Calculated properties

DFT (r2SCAN) run on KSr3Pb3Cl13 [R3] finished: energy of formation = -2.11 eV/atom
r2SCAN+rVV10 run on ordered Mg0.5Cd1.5Sb4SiBr8 [P-3m1] finished: energy of formation = -0.75 eV/atom
DFT (r2SCAN) run on Mg2RuAl [P4mm] finished: energy of formation = -0.27 eV/atom
DFT (r2SCAN) run on ThMg2P2 [P-3m1] finished: energy of formation = -0.99 eV/atom
DFT (r2SCAN) run on NiIrP [P4/nmm] finished: energy of formation = -0.49 eV/atom
DFT (r2SCAN) run on CaY7B16 [P6/mmm] finished: energy of formation = -0.57 eV/atom
DFT (r2SCAN) run on NiAs-type vanadium(II) sulfide [P6_3/mmc], spin-paired calculation finished: energy of formation = -1.01 eV/atom; vs measured: VS (B8, P63/mmc): formation enthalpy -188 kJ/mol (298 K)
DFT (r2SCAN) run on FeIrGaGe [F-43m] finished: energy of formation = -0.07 eV/atom
r2SCAN+U run on K2Li3MnO4 [P4_2/nnm] finished: energy of formation = -1.88 eV/atom
DFT (r2SCAN) run on NiZn2 [C2/m] finished: energy of formation = -0.17 eV/atom
r2SCAN+rVV10 run on RbSb [P2_12_12_1] finished: energy of formation = -0.57 eV/atom; vs measured: formation enthalpy -100 kJ/mol (298.15 K, National Bureau of Standards selected value)
DFT (r2SCAN) run on FeRh3 [Pm-3m] finished: energy of formation = -0.10 eV/atom
DFT (r2SCAN) run on Zr7Ga4C5 [P-3m1] finished: energy of formation = -0.79 eV/atom
DFT (r2SCAN) run on Ti2SnO5 [Cmcm] finished: energy of formation = -2.66 eV/atom
r2SCAN+rVV10 run on Rh2IrS4 [C2/m] finished: energy of formation = -0.59 eV/atom
r2SCANh run on SrAl2Si2C4 [P4/m] finished: energy of formation = -0.24 eV/atom
r2SCAN+rVV10 run on K2CaSnCl6 [P2_1/c] finished: energy of formation = -2.13 eV/atom
r2SCAN+rVV10 run on Ba6WH6O6 [R-3] finished: energy of formation = -1.78 eV/atom
vdW-DF-cx run on K2Sr8Te9 [P4/nmm] finished: energy of formation = -1.63 eV/atom
DFT (r2SCAN) run on BaYSnP3 [C2/m], spin-paired calculation finished: energy of formation = -1.03 eV/atom
DFT (r2SCAN) run on WRe2Rh3 [P2/c] finished: energy of formation = -0.21 eV/atom
DFT (r2SCAN) run on Ag16Cu7Rh(PO4)8 [P1] finished: energy of formation = -1.22 eV/atom
r2SCAN+U run on SrLaMnTaO6 [P2_1] finished: energy of formation = -3.27 eV/atom
DFT (LDA) run on Ni2GeSi [Pmn21] finished: energy of formation = -0.49 eV/atom